TaNbCo6 (#123), ε_biax = +1.6% in the (001) plane, all other strains zero by LDA => mean density of states in a window of roughly ±0.2 eV centred on E_F 1.123 states/eV per atom
fcc nickel by RPBE => mean density of states in a window of roughly ±0.2 eV centred on E_F 1.781 states/eV per atom, average v_F 2.725 10⁵ m/s, spin polarisation near the Fermi level -80.15 %, max. atomic spin moment m_s 0.643 Bohr magnetons; vs experiment: ordered moment 0.62 μB (for Ni, neutron scattering)
TaSe2, sheet, -1% biaxial strain in its plane by PBEsol => mean density of states in a window of roughly ±0.2 eV centred on E_F 0.803 states/eV per atom, energy difference ΔE with respect to the unstrained lattice 3.390 meV/atom, mean in-plane stress (σ_xx + σ_yy)/2 (negative in compression) -1.449 N/m
B1 iron monoxide, ε_biax = +1% in the (001) plane, all other strains zero by PBEsol => mean density of states in a window of roughly ±0.2 eV centred on E_F 0.661 states/eV per atom, average v_F 3.089 10⁵ m/s, spin polarisation near the Fermi level -96.90 %, max. atomic spin moment m_s 3.607 Bohr magnetons, energy difference ΔE with respect to the unstrained lattice 2.541 meV/atom, average in-plane stress (tensile positive) 4.418 GPa; vs experiment: FeO (Fm-3m): ordered moment 4.03 μB (for Fe, for the composition Fe₀.₉₉O, at 8 K, by neutron diffraction, on a powder)
Fe2Co4InAl (#166), +2.4% isotropic strain within the (0001) plane by r²SCAN+rVV10 (remark: doubtful) => mean density of states in a window of roughly ±0.2 eV centred on E_F 0.447 states/eV per atom, spin polarisation near the Fermi level -22.20 %
GeBiGaTe4 (#160), ε_biax = +2% in the (0001) plane, all other strains zero by LDA (remark: doubtful) => mean density of states in a window of roughly ±0.2 eV centred on E_F 0.253 states/eV per atom
B2 TaMo by MS2 => mean density of states in a window of roughly ±0.2 eV centred on E_F 0.608 states/eV per atom, average v_F 7.812 10⁵ m/s
Pd5AlI2, 2D sheet, uniaxial strain ε_yy = +0.75%, y in-plane and ⊥ shortest lattice vector by PBE => mean density of states in a window of roughly ±0.2 eV centred on E_F 0.352 states/eV per atom
VGe3 (#223), +0.8% strain applied along the [111] axis by PBEsol => mean density of states in a window of roughly ±0.2 eV centred on E_F 0.578 states/eV per atom, spin polarisation near the Fermi level -37.07 %, max. atomic spin moment m_s 1.409 Bohr magnetons, energy difference ΔE with respect to the unstrained lattice 0.000 meV/atom, axial stress under uniaxial loading (tensile positive) -0.022 GPa
CsCl-type VMn, +1.8% shear, axes [001] and [110] by PBEsol (remark: doubtful) => mean density of states in a window of roughly ±0.2 eV centred on E_F 0.358 states/eV per atom
Li3Ga2 (R-3m), on the lattice of Li3Al2 by SCAN => mean density of states in a window of roughly ±0.2 eV centred on E_F 0.190 states/eV per atom
YPb3 (#221), at 10 gigapascals by PBE => mean density of states in a window of roughly ±0.2 eV centred on E_F 0.544 states/eV per atom, average v_F 7.432 10⁵ m/s
Mo2Co (#225) by WC (remark: not the ground state) => mean density of states in a window of roughly ±0.2 eV centred on E_F 1.302 states/eV per atom, average v_F 3.347 10⁵ m/s
GdCo3B2 (P6/mmm), +3% uniaxial strain along [0001] by PBE => mean density of states in a window of roughly ±0.2 eV centred on E_F 0.619 states/eV per atom, spin polarisation near the Fermi level 11.65 %, max. atomic spin moment m_s 7.147 Bohr magnetons
CaNTe3 (#148) by LDA => mean density of states in a window of roughly ±0.2 eV centred on E_F 0.256 states/eV per atom
CoTe (P63/mmc) by PBE => mean density of states in a window of roughly ±0.2 eV centred on E_F 0.778 states/eV per atom